First-principles data

- NaNO2 in Imm2, gap: G0W0: the Bethe-Salpeter equation (on r²SCAN's bands) BSE binding energy of the lowest singlet exciton 4.425 eV, splitting between the lowest singlet and the lowest bright exciton 2854 meV, energy of the first non-dark singlet exciton relative to the lowest singlet 0.000 meV, total oscillator strength per unit volume of the lowest-energy bright exciton 0.22 per nm³, oscillator strength of the first bright exciton along its strongest polarization direction 0.7 per nm³, E(S1) − E(T1) 1071.0 meV
- W₂SnCaO₈ in C2, monoclinic, (110) face: r²SCAN+U specific surface energy 0.36 J/m²
- cubic boron nitride: r²SCAN, of the electrons alone, at long wavelengths Δn 0.000, real part of the refractive index 2.110; vs measured: refractive index 2.117 (cubic (zincblende), at 589 nm, 300 K); BN (hexagonal layered (hBN), P63/mmc): size of the birefringence 0.9 (single crystal, at 250 nm, optically negative, imaging spectroscopic ellipsometry)
- SbNOF₆ in P-1, triclinic: r²SCAN+rVV10 shear modulus 11 GPa, Young's modulus (Y) 29 GPa
- Bi₄SnAs₃ in R3m, rhombohedral: r2SCAN mean atomic volume 31.2 Å^3/atom
- Ag₂LiGe in Fm-3m, cubic: r2SCAN magnetic moment per atom 0.00 μ_B/atom
- Sn₂MgO₅ in C2/c, monoclinic: AMSET (on r²SCAN's bands) μn (photodiode) 181.3 cm²/Vs, mobility μp of holes in the photodiode material 2.8 cm²/Vs
- CsHgSb in C2/m: r²SCAN+rVV10 E_f -0.38 eV/atom
- MgCN2 in R-3m, (01-12) surface: r2SCAN specific surface energy 0.55 J/m²
- Pt₂MgBaO₆ in Cmcm, orthorhombic: r2SCAN bulk elastic modulus 94 GPa
- PtTe₄ in P4/m, tetragonal: r2SCAN bandwidth of hyperbolic dispersion 0.00 eV, CIELAB chroma 3, perceptual lightness L* 90, a* (CIE 1976 L*a*b*) -1, CIELAB yellow-blue coordinate b* 2, lowest plasma energy Ep over electric-field directions 5.01 eV
- Au₃AsS₃ in P-43m, cubic: r²SCAN+rVV10 calculated density 5.84 g/cc, energy relative to competing phases 81 meV/atom, atomisation energy per atom 3.42 eV/atom
- HgMg₂S₃ in Fdd2, orthorhombic: r2SCAN bulk elastic modulus 59 GPa
- LiK₂Si₄As₅Te₂ in Cmc2₁, orthorhombic: r2SCAN bulk elastic modulus 33 GPa
- CoZrGe in Pnma, orthorhombic: r2SCAN magnetic moment per atom 0.00 μ_B/atom
- CoNiSi4 in I41/amd, (111) surface, no spin: r2SCAN workfunction 5.02 eV
- Sb₂Te in P-3m1, trigonal: rev-vdW-DF2 calculated density 6.68 g/cc, energy relative to competing phases 80 meV/atom, Fermi-level density of states 0.57 per eV per atom
- SnIrOsTa₂Sb in R3m, rhombohedral, temperature: 300: Boltzmann equation in PET-MAD, on a structure that the potential relaxed and DFT didn't average κL at 300 K (MLIP, BTE) 15.17 W m-1 K-1, BTE-calculated κ_latt in the direction of easiest heat flow at 300 K (ML interatomic potential) 15.28 W m-1 K-1, lowest directional lattice thermal conductivity at 300 K from the Boltzmann transport equation with a machine-learning interatomic potential 14.94 W m-1 K-1, anisotropy factor κ_lat(max)/κ_lat(min) at T = 300 K from the BTE with MLIP force constants 1.02, average lattice thermal conductivity without isotope scattering at 300 K from the Boltzmann transport equation with a machine-learned interatomic potential 15.31 W m-1 K-1, phonon ⟨Γ/ω⟩ at 300 K (MLIP, BTE) 0.44 %
- MgSbSe₂Cl in P2₁/m, monoclinic: HSE06+D3 mean atomic volume 24.9 Å^3/atom
- Cu3Au-type Cu₃Pd: r2SCAN mean atomic volume 12.4 Å^3/atom; vs measured: volume 12.56 Å³/atom (diffraction)
- MgGa(CN₂)₂(OH) in Cc, monoclinic: r²SCANh theoretical E_gap 3.67 eV
- Mg₂NaKF₆ in Fm-3m, cubic: r²SCAN+rVV10 calculated density 3.10 g/cc, energy relative to competing phases 31 meV/atom, atomisation energy per atom 4.66 eV/atom
- ZnAg₄P₁₂ in P2₁/c, monoclinic: r2SCAN mean atomic volume 18.8 Å^3/atom
- InHgAgSe₃ in C222₁, orthorhombic: r²SCAN+rVV10 mean atomic volume 27.4 Å^3/atom
- magnesium wolframate in P-1, triclinic: r2SCAN bulk elastic modulus 19 GPa; vs measured: MgWO4 (wolframite, P2/c): bulk modulus 160 GPa (powder, high-pressure x-ray diffraction)
- Po₃Se₄ in C2/c, monoclinic: r²SCAN+rVV10 theoretical E_gap 0.00 eV
- K₅CuO₄ in Cccm, orthorhombic: r²SCAN+U E_f -1.15 eV/atom
- BeScAs in P-6m2, hexagonal: r²SCAN+rVV10 theoretical E_gap 0.00 eV
- Ga₁₂Zn₅O₂N₁₄ in Pnnm, orthorhombic, (031) face: r2SCAN specific surface energy 1.40 J/m²
- Zn₂CdYP₃ in Cmc2₁, orthorhombic: r²SCAN+rVV10 E_f -0.70 eV/atom
- NbC₈ in P6/mmm, hexagonal: LDA shear modulus 134 GPa, Young's modulus (Y) 343 GPa
- In₃Mg₇Si in P-6m2, hexagonal: r2SCAN E_f -0.08 eV/atom